Simulation summary

## AgIn5 (space group #65)
r2SCAN meta-GGA results
average volume per atom: 24.3 Å3/atom

## C12H10Cl2HgN2O4 (space group #2), at 1.5 gigapascals
PET-MAD-S 1.6+D3(BJ) (machine-learned potential) results
average volume per atom: 10.2 Å3/atom
measured: C12H10Cl2HgN2O4 (P-1) at ambient pressure: volume = 11.63 Å³/atom (298 K, diffraction)

## Cs2CaCd2Te4 (space group #12)
PET-OMat-S (machine-learned potential) results
average volume per atom: 39.7 Å3/atom

## Cd4GeTe5 (space group #166)
SevenNet-l3i5 (machine-learned potential) results
average volume per atom: 28.5 Å3/atom

## Hg3Zn5S6Se2 (space group #156), -1.6% (0001) biaxial strain
optPBE-vdW results
average volume per atom: 23.2 Å3/atom

## Ta4ZrFe5 (space group P4/mmm), at 6 GPa
r²SCAN+rVV10 results
average volume per atom: 14.2 Å3/atom

## Sn6Se5S (space group P-62m)
DFT (PBEsol) results
average volume per atom: 26.1 Å3/atom

## ScV2 (space group #191), +3% (0001) biaxial strain
rSCAN results
average volume per atom: 17.0 Å3/atom

## Rh3Co13 (space group #35)
DFT (PBEsol) results
average volume per atom: 11.1 Å3/atom

## Cr3C2 (trichromium dicarbide) (space group #63), uniaxial [010] strain of +2.4%
DFT (PBEsol) results
average volume per atom: 8.8 Å3/atom
measured: unstrained Cr3C2 (Pnma): volume = 8.98 Å³/atom (diffraction)

## In7Pb5 (space group #25), +1.5% (001) biaxial strain
r2SCAN meta-GGA results
average volume per atom: 28.9 Å3/atom

## RbCaH3 (rubidium calcium hydride) (space group #221), +0.8% (001) biaxial strain
PET-OMat-S (machine-learned potential) results
average volume per atom: 19.0 Å3/atom
measured: unstrained RbCaH3 (Pm-3m): volume = 18.80 Å³/atom (diffraction)

## Zn3Bi2 (space group P-3m1)
DFT (PBEsol) results
average volume per atom: 23.4 Å3/atom

## K2CdTiO4 (space group #82)
HSE06 hybrid DFT results
remark: doubtful: it relaxed to a cell whose proportions differ from the given one's by over 8%
average volume per atom: 17.8 Å3/atom

## Sr2HFBr2 (space group P-4m2)
MS2 results
average volume per atom: 21.9 Å3/atom

## AgAlSe2 (silver aluminum diselenide) (space group #84)
HSE06 hybrid DFT results
average volume per atom: 32.6 Å3/atom
measured: AgAlSe2 (I-42d): volume = 23.83 Å³/atom (diffraction)